DFT results

Crystal; Symmetry; Case; lab value; Theory; Remark; Result
WSeBr2I2; No. 1; -; -; DFT-LDA; doubtful; electron effective mass 1.52 mₑ
V6SnGe; No. 200; -; -; SevenNet-0 (machine-learned potential); -; "GH 48.43 GPa; Young's modulus (Voigt–Reuss–Hill average) 132.2 GPa; elastic stiffness constant C11 220.3 GPa; elastic stiffness constant C12 134.2 GPa; elastic stiffness constant C44 52.37 GPa; isotropic Poisson ratio (VRH) 0.365"
ZrTiSi; No. 189; -; -; DFT (PBEsol); -; calculated bandgap 0.0 eV
Mn7NiN2; No. 123; -; -; DFT (PBEsol); doubtful; "crystallographic density Dx 7.607 g cm⁻³; average nearest-neighbour interatomic distance 2.002 angstrom; unit cell dimension a 3.682 angstrom; c-axis lattice parameter 7.589 angstrom; ⟨d⟩ from the Ni site to its 12 NNs 2.698 angstrom"
Cr3Sn; No. 223; -; -; DFT-LDA; -; min. optical phonon freq. at Γ (imag. as negative) 97.78 cm^-1
MnGe; P6/mmm; spins alternating (0001) planes; MnGe (B20 cubic, P213): ordered moment 1.83 μB (for Mn, 10 K, neutron powder diffraction); r2SCAN+rVV10; -; "DOS near EF (about ±0.4 eV) 0.548 states/eV per atom; maximum site-projected spin moment 2.397 μ_B; energy relative to the FM-initialized state 44.31 meV per Mn atom"
CrFe2Ni5; No. 139; -2% equibiaxial strain in (001); -; optB86b-vdW; doubtful; "DOS near EF (about ±0.2 eV) 0.955 states/eV per atom; DOS spin polarization near EF -61.81 %; maximum site-projected spin moment 2.403 μ_B"
SnW2Se8; No. 164; -; -; rev-vdW-DF2; -; calculated bandgap 0.0 eV
LaTlSeTe; No. 160; -; -; DSH; -; calculated bandgap 2.0 eV
Mn4FePtNi4; P4mm; +0.8% biaxial strain in the (001) plane; -; DFT (PBEsol); -; perpendicular strain ε⊥ along the (001) normal -1.395 %
GaNbO4; No. 30; -; -; DD-r2SCANH; -; calculated bandgap 5.2 eV
Cs2NaTiCl6; No. 225; -; -; DFT-LDA; -; "DOS spin polarization near EF 100 %; maximum site-projected spin moment 1.045 μ_B"